r²SCAN, harmonic gives Ca7La2Y2O9 in I4/mmm a lowest Γ-point optical phonon frequency (r2SCAN, negative if imaginary) of 39 cm-1, a highest zone-centre mode frequency from r²SCAN, neglecting LO–TO splitting of 513 cm-1, a r2SCAN frequency of the softest cell-doubling mode (imaginary shown as negative) of 21 cm-1, a most negative vibrational frequency with the r2SCAN meta-GGA (0 if all frequencies are real) of 0 cm-1, a highest lattice vibrational frequency from the r2SCAN meta-GGA of 513 cm-1 and a ⟨ωph⟩ (r2SCAN) of 261 cm-1.

r²SCAN, harmonic gives BaLa2SnTe2 in P-3m1 a lowest Γ-point optical phonon frequency (r2SCAN, negative if imaginary) of 59 cm-1, a highest zone-centre mode frequency from r²SCAN, neglecting LO–TO splitting of 146 cm-1, a r2SCAN frequency of the softest cell-doubling mode (imaginary shown as negative) of 31 cm-1, a most negative vibrational frequency with the r2SCAN meta-GGA (0 if all frequencies are real) of 0 cm-1, a highest lattice vibrational frequency from the r2SCAN meta-GGA of 150 cm-1 and a ⟨ωph⟩ (r2SCAN) of 91 cm-1.

r²SCAN, harmonic gives alpha-lithium aluminum hydride a lowest Γ-point optical phonon frequency (r2SCAN, negative if imaginary) of 105 cm-1, a highest zone-centre mode frequency from r²SCAN, neglecting LO–TO splitting of 1920 cm-1, a r2SCAN frequency of the softest cell-doubling mode (imaginary shown as negative) of 43 cm-1, a most negative vibrational frequency with the r2SCAN meta-GGA (0 if all frequencies are real) of 0 cm-1, a highest lattice vibrational frequency from the r2SCAN meta-GGA of 1927 cm-1 and a ⟨ωph⟩ (r2SCAN) of 775 cm-1. Measurements on it find a highest zone-centre phonon of 1837 cm⁻¹ (Raman).

r²SCAN, harmonic predicts that BFe3Si4 in I4/mcm has a lowest Γ-point optical phonon frequency (r2SCAN, negative if imaginary) of 68 cm-1, a highest zone-centre mode frequency from r²SCAN, neglecting LO–TO splitting of 594 cm-1, a r2SCAN frequency of the softest cell-doubling mode (imaginary shown as negative) of 7 cm-1, a most negative vibrational frequency with the r2SCAN meta-GGA (0 if all frequencies are real) of 0 cm-1, a highest lattice vibrational frequency from the r2SCAN meta-GGA of 595 cm-1 and a ⟨ωph⟩ (r2SCAN) of 300 cm-1.